First-principles data

We ran DFT-r2SCAN on a (110)-oriented BaO7Sn2Sr2 surface (P42/mnm) and found that its surface formation energy is 1.11 J/m^2.
We ran DFT-r2SCAN on MoB2O6 (P-1) and found that its density is 2.82 g/cc, its decomposition energy ΔEd (compound minus competing phases) is 65 meV atom⁻¹ and its cohesive energy of the solid is 6.16 eV atom⁻¹.
We ran DFT-r2SCAN on CdCu3F12Tl4 (Im-3) and found that its formation energy from the elements is -2.00 eV atom⁻¹.
When FNi2O11Re3Ru (Amm2) is calculated with DFT-r2SCAN, the mean atomic volume is 10.7 A^3/atom.
When Ho2Os2Si3Zr (Cmcm) is calculated with DFT-r2SCAN, the formation energy from the elements is -0.85 eV atom⁻¹.
We ran DFT-r2SCAN on Ti3Co2Au2 (I4/mmm) (no spin) and found that its formation energy from the elements is -0.25 eV atom⁻¹.
When Ga10P9Sb (Cm) is calculated with r²SCAN+rVV10, the computed bandgap is 0.94 eV.
We ran RPBE on a (0001)-oriented Ge3Ir2 surface (P63/mmc) (slab: large) and found that its O adsorption energy (RPBE) is 1.14 eV.
When B4Fe4Li (P42/n) is calculated with DFT-r2SCAN, the net spin moment is 0.00 Bohr magnetons per atom.
We ran DFT-r2SCAN on NbPRh5 (P4/mmm) and found that its density is 10.62 g/cc, its decomposition energy ΔEd (compound minus competing phases) is 5 meV atom⁻¹, its cohesive energy of the solid is 5.98 eV atom⁻¹ and its DOS at EF is 0.71 per eV per atom.
We ran DFT-r2SCAN on Ti2AgHg (P4/nmm) and found that its net spin moment is 0.00 Bohr magnetons per atom.
We ran DFT-r2SCAN on La2O3 (R-3c) and found that its bulk modulus is 106 GPa. In experiments on La2O3 (P-3m1), the bulk modulus is 102 GPa (powder, high-pressure X-ray diffraction).
When interstitial H in TiW2B4 (P42/mmc) is calculated with DFT-r2SCAN (remark: in a cell of 56 atoms), the binding energy for single-H insertion is -1.75 eV and the V(host + one H atom) − V(host) is 2.6 Å³.
When SrZnO2 (P4/mmm) is calculated with DFT-r2SCAN, the bulk modulus is 113 GPa.
We ran DFT-r2SCAN on a (001)-oriented AlLiS3Zn surface (P21) and found that its surface formation energy is 0.49 J/m^2.
When N4Si3 (P6/m) is calculated with DFT-r2SCAN, the density is 2.72 g/cc, the decomposition energy ΔEd (compound minus competing phases) is 113 meV atom⁻¹ and the cohesive energy of the solid is 5.91 eV atom⁻¹. Experimentally, N4Si3 (amorphous) has a density of 3.1 g/cm³. Experimentally, N4Si3 (hexagonal) has a cohesive energy of 5.93 eV per atom (atomization energy from thermochemical data at 298 K).